Computed values

formula & symmetry & method & average volume per atom [Å³/atom] & measured \\
\hline
lithium azide & C2/m & r2SCAN0 & 10.5 & - \\
dicalcium cuprate & Immm & rev-vdW-DF2 & 12.4 & volume = 12.56 Å³/atom (diffraction) \\
iridium trisilicide & P6$_{3}$mc & revTPSS & 15.1 & volume = 13.57 Å³/atom (diffraction) \\
HgBaSe$_{2}$ & Pmc2$_{1}$ & RPBE & 34.3 & volume = 30.76 Å³/atom (153 K, diffraction) \\
TaCl5 & C2/m & MS2 & 30.6 & volume = 26.38 Å³/atom (193 K, diffraction) \\
Heusler Ni2VSn & Fm-3m & GGA-PBEsol & 13.2 & volume = 13.74 Å³/atom (diffraction) \\
thallous telluride & C2/c & MS2 & 32.1 & volume = 32.68 Å³/atom (293 K, diffraction) \\
cubanite (CuFe2S3) & Pnma & B3LYP & 20.1 & volume = 18.58 Å³/atom (diffraction) \\
lanthanum copper oxysulfide & P4/nmm & SCAN & 16.7 & volume = 17.00 Å³/atom (diffraction) \\
aluminium tungstate & Pbcn & BLYP & 16.4 & - \\
skutterudite cobalt triantimonide & - & r2SCANh & 23.0 & volume = 23.69 Å³/atom (diffraction) \\
Cd2Re2O7 & Fd-3m & r2SCAN+D4 & 12.2 & volume = 12.13 Å³/atom (diffraction) \\